First-principles data

crystal, symmetry, system, expt., method, result
AsNa3S3, P213, Na antisite on the As site (Na_As), -, DD-RSH-CAM, transition level above valence band (+2/0) 1.73 eV; transition level below conduction band (+2/0) 2.61 eV; transition level above valence band (0/-2) 2.34 eV; transition level below conduction band (0/-2) 2.00 eV
(100)-oriented As2CdSr2 surface, Cmc21, terminated by As2CdSr2 over As2CdSr2, -, r2SCAN+rVV10, empty surface states below conduction bottom 0.14 eV; tensile surface stress averaged over directions 0.0 N/m
hexagonal GaN, -, Zn on the Ga site (Zn_Ga), -, HSE06, net spin moment (charge 0) 1 μB; net spin moment (charge -1) 0 μB
Pr2O2Se, P-3m1, -, volume = 19.57 Å³/atom (diffraction), r²SCAN, volume 20.1 Å³/atom
(0001)-oriented AgS6Ti3 surface, P-31c, terminated by Ag over 3 S, -, r²SCAN, work function 3.08 eV
(010)-oriented beta-B2O3 surface, -, "terminated by O over B, from the bulk band edges", -, r²SCAN, electron affinity -1.09 eV
2H-WSe2, P63/mmc, "neutral W vacancy, W-rich", -, r2SCAN+rVV10, formation energy 5.43 eV
Zn2GeSiN4, I-4, "Zn vacancy, site 2c at 0 0.5 0.25, in equilibrium with the phases into which the crystal would decompose", -, r2SCAN with HSE06 band edges, formation energy with Fermi level at valence band top (charge +4) 4.11 eV; formation energy with Fermi level at valence band top (charge -1) 6.58 eV; formation energy with Fermi level at valence band top (charge -2) 8.35 eV